Simulation summary

Experiment gives bulk TiO2 (brookite, Pbca) a band gap of 3.2 eV (approximate). The (010) surface of brookite TiO2 in Pbca (4.6 Å film) was studied in r2SCAN, where its calculated band gap equals 3.81 eV.
HfLiGa in P-6m2 was studied in PBE, where its calculated band gap equals 0.00 eV.
The (100) surface of In3GaTe4 in I-42m (4.1 Å film) was studied in PBE, where its calculated band gap equals 0.66 eV.
H4CdZnO4 in P2/m was studied in HSE06@PBE, where its calculated band gap equals 3.70 eV.
The (110) surface plane of Fe2CoAu in Pmmm (4.3 Å film) was studied in LDA, where its calculated band gap equals 0.00 eV.
Within HSE06, a two-dimensional crystal of ordered Hf0.5Zr0.5S2 in C2/m (2 layers) is found to have a calculated band gap of 1.83 eV.
In experiments on bulk Ta2O5 (Amm2), the band gap is 4.0 eV (powder, diffuse reflectance). Within PBEsol, the (010) surface plane of Ta2O5 (ditantalum pentoxide) in Pmmn (6.5 Å film) is found to have a calculated band gap of 1.86 eV.
A (11-20)-oriented slab of CdS (cadmium monosulfide) (about 8 Å thick, with Te for the outermost S) was studied in HSE03, where its calculated band gap equals 2.58 eV.
ordered Zn0.5Hg0.5Te in R3m was studied in PBE, where its calculated band gap equals 0.00 eV.
When SnS2 (P-3m1) is measured, the band gap is 2.27 eV (monolayer). A two-dimensional crystal of 2H-stannic sulfide (1 layer) was studied in HSEsol, where its calculated band gap equals 2.35 eV.
As measured, bulk GeO2 (rutile, P42/mnm) has a band gap of 4.68 eV (10 K, optical absorption). Within PBEsol, the (001) surface plane of rutile germanium(IV) oxide (5.8 Å film) is found to have a calculated band gap of 2.27 eV.
Within PBE0@PBE, the (100) surface of NbPO5 in P4/nmm (16.1 Å film) is found to have a calculated band gap of 5.20 eV.
Within r2SCAN, a sheet of CdGeSe3 in R3m (3 layers) is found to have a calculated band gap of 0.00 eV.
Measurements on Bi2Te3 (R-3m) find a band gap of 0.1 eV (film, 2 layers, Scanning tunnelling spectroscopy). A sheet of Bi2Te3 in R-3m (3 layers) was studied in HSE06@PBE, where its calculated band gap equals 0.72 eV.
NbW2S6 in Cm was studied in GFN1-xTB (tight binding), where its calculated band gap equals 0.00 eV.
Within PBE0@PBE, Na4SiGeO6 in Cm is found to have a calculated band gap of 5.92 eV.
In experiments on bulk ZnS (4H, P63mc), the band gap is 3.85 eV. Within PBE, the (11-20) surface plane of 4H-zinc monosulfide (9.6 Å film) is found to have a calculated band gap of 2.47 eV.
ordered Cs0.5Rb0.5Cl in P-3m1 was studied in HSE06@PBE, where its calculated band gap equals 6.30 eV.
Within HSE06, Sc3C2F in P-3m1 is found to have a calculated band gap of 1.15 eV.
Within r2SCAN+D4, a two-dimensional crystal of BiSbSeTe2 in R3m (2 layers) is found to have a calculated band gap of 0.60 eV.
A sheet of TiSnSe4 in Pmn21 (1 layer) was studied in rVV10, where its calculated band gap equals 0.00 eV.
Within HSEsol, the (11-20) surface plane of InGaBP3 in P3m1 (5.6 Å film) is found to have a calculated band gap of 0.58 eV.
A (001)-oriented slab of TiSe (titanium(II) selenide) (about 9 Å thick) was studied in LDA, where its calculated band gap equals 0.00 eV.
In experiments on bulk GaP (zincblende, F-43m), the band gap is 2.27 eV (300 K, indirect). Within HSE06@PBE, the (110) surface plane of GaP (gallium monophosphide) (5.8 Å film) is found to have a calculated band gap of 1.00 eV.